Computed values

PBEsol gives Sc4CuAg3 (Im-3m, No. 229) a volume of 18.7 Å³ per atom.
GFN1-xTB (tight binding) gives SnSi4Ge2C (Cm) a volume of 20.1 Å³ per atom.
PET-OMat-S (machine-learned potential) predicts that Hf2ZrTa3Ti6 (Cmmm, No. 65) has a volume of 18.9 Å³ per atom.
HSE06 gives Si4GeSn3 (Cmm2, No. 35) ((001) biaxial strain, ε = +1.5%) a volume of 25.9 Å³ per atom.
LAK gives GeSi3O8 (C2/m, No. 12) a volume of 8.2 Å³ per atom.
r2SCAN predicts that VPd7 (I4/mmm) (+1% uniaxial strain along [110]) has a volume of 14.7 Å³ per atom.
MACE-MPA-0+D3(BJ) (machine-learned potential) predicts that cubic AlAs ((111) biaxial strain, ε = -2%) has a volume of 22.2 Å³ per atom. As measured, unstrained AlAs (F-43m) has a volume of 22.67 Å³/atom (diffraction).
HSE06 predicts that Sr2FeAgO6 (R-3, No. 148) has a volume of 12.1 Å³ per atom.